[PET-MAD-S 1.6 (machine-learned potential)] KCsBr2 (space group R-3m) (remark: without LO-TO splitting): top zone-centre optical mode = 122 cm-1
[vdW-DF-cx] Pt3CuMo4 (space group Amm2): near-Fermi-level density of states (DOS, window half-width ≈ 0.2 eV) = 0.676 states/eV per atom
[DFT (LDA)] InZnScLu (space group I4/mmm) (remark: doubtful: it includes the strain energy of another functional's geometry): E_f = -0.42 eV atom⁻¹
[PET-OMat-S (machine-learned potential)] HfCdAg2S2Te2 (space group Fmm2): minimum optical phonon frequency ω_min at the Γ point (imaginary modes negative) = 28.39 cm-1
[r2SCAN+rVV10] GaCrIr2O8 (space group Immm): near-Fermi-level density of states (DOS, window half-width ≈ 0.4 eV) = 0.353 states/eV per atom, degree of spin polarisation around EF = -4.93 %, largest local spin magnetic moment μ_spin = 2.457 μ_B
[SCAN] AlCuPtRh (space group Pmmm): calculated energy band gap = 0.00 eV
[MS2] AlTi2Mo (space group Fm-3m), on the lattice of MoMn2Al: near-Fermi-level density of states (DOS, window half-width ≈ 0.2 eV) = 0.652 states/eV per atom, mean Fermi speed = 3.397 10⁵ m/s
[LDA (VWN)] BiSBr (bismuth sulfobromide) (space group P21/m): calculated Eg (direct) = 1.752 eV [experiment: BiSBr (Pnma): smallest direct gap 2.03 eV (film, photothermal deflection spectroscopy)]